Calculated properties

Q: What does MACE-MPA-0 (machine-learned potential) give for monoclinic BaBiO3 in C2/m?
A: The volume is 17.2 Å³/atom.
Measurements on it find a volume of 16.42 Å³/atom (diffraction).

Q: What does rev-vdW-DF2 give for Al₂S₂Se₃Zn₂ in P3̄m1, #164?
A: The volume is 21.4 Å³/atom.

Q: What does r2SCAN meta-GGA give for GaNZr₃ in Cmcm, #63?
A: The density of states within about 0.2 eV of the Fermi level is 0.528 states/eV per atom.

Task: estimate the PET-OMat-S (machine-learned potential) result for SnGe14Si in P3m1.
Answer: formation energy 0.03 eV/atom

Q: What does SOGGA give for Hf₃N₆Ta₂W in P3m1, #156?
A: The density of states within about 0.4 eV of the Fermi level is 0.322 states/eV per atom.

Task: estimate the rVV10 result for C₄H₁₂F₂CuN₂₀ in P4nc, #104.
Answer: magnetic moment 0.03 μB/atom

Task: estimate the HSE12s result for Si in I4/mmm.
Answer: density of states within about 0.2 eV of the Fermi level 0.357 states/eV per atom

Task: estimate the vdW-DF-C09 result for GeHf₂In in P4/mmm, #123.
Answer: computed band gap 0.00 eV

Q: What does PET-OMat-S (machine-learned potential) give for AuGeInS₂Se₂ in C2, #5 (-0.8% uniaxial strain along [100])?
A: The energy relative to the unstrained cell is 0.318 meV/atom and the uniaxial stress, positive in tension is -0.525 GPa.

Q: What does GGA-PBEsol give for NbSbVZr in I4/mmm, #139?
A: The volume is 18.3 Å³/atom.

Task: estimate the GW (G₀W₀@HSE06) result for Pb₅S₂Se₂Te in C2/m, #12.
Answer: computed smallest direct gap 0.859 eV

Q: What does r2SCAN meta-GGA give for La2HfRh4Ge3 in P-4m2 (-1% biaxial strain in the (100) plane)?
A: The computed band gap is 0.00 eV.

Task: estimate the PET-OMat-S (machine-learned potential) result for CoGa₆La in P4/mmm, #123 (remark: without LO-TO splitting).
Answer: highest zone-center phonon 242 cm-1

Q: What does PET-OMat-S+D3(BJ) (machine-learned potential) give for GaIn₂Se₂Te in Cm, #8 (-1% uniaxial strain along [100])?
A: The volume is 29.4 Å³/atom.

Q: What does DFT-LDA give for Al₄As₃Ga₂Sb₃ in P3m1, #156?
A: The formation energy is -0.25 eV/atom.

Q: What does MACE-MPA-0 (machine-learned potential) give for Cu₄FeS₅ in I4̄, #82?
A: The shear modulus (Hill average) is 20.64 GPa, the Young's modulus (Hill average) is 56.67 GPa, the elastic constant C11 is 96.65 GPa, the elastic constant C12 is 60.20 GPa, the elastic constant C13 is 66.61 GPa and the elastic constant C33 is 89.60 GPa.

Q: What does HSE06 hybrid DFT give for C₂CuSc₂ in C2/m, #12 (-3% uniaxial strain along [001])?
A: The density of states within about 0.2 eV of the Fermi level is 0.172 states/eV per atom.

Task: estimate the SevenNet-l3i5 (machine-learned potential) result for HfNi₆Sb in P4/mmm, #123 (remark: without LO-TO splitting).
Answer: highest zone-center phonon 243 cm-1

Task: estimate the DFT-LDA result for C₆H₄BCl₃N₂Se in C2/m, #12 (at 4.5 GPa).
Answer: computed band gap 1.23 eV

Task: estimate the r²SCAN+D3(BJ) result for Br₂C₄F₆Te in C2/c, #15 (at 6 GPa).
Answer: electron effective mass 2.33 m_e

Q: What does GGA-PBEsol give for Ba2CrNbO6 in Fm-3m (+1.6% uniaxial strain along [111]) (remark: not the ground state; doubtful)?
A: The hole mass (harmonic mean over directions) is 2.793 m_e.

Task: estimate the MACE-MPA-0+D3(BJ) (machine-learned potential) result for Sn2PtS3Se3 in P3m1 (+1.6% biaxial strain in the (0001) plane).
Answer: volume 23.0 Å³/atom

Task: estimate the r2SCAN meta-GGA result for wurtzite-kesterite copper zinc silicon sulfide (-1.5% biaxial strain in the (001) plane).
Answer: electron effective mass 0.27 m_e

Task: estimate the r2SCAN meta-GGA result for As₂La₂O₂TiZn in P4̄m2, #115 (-0.75% uniaxial strain along [100]).
Answer: density of states within about 0.2 eV of the Fermi level 0.487 states/eV per atom, energy relative to the unstrained cell 0.423 meV/atom and uniaxial stress, positive in tension -0.995 GPa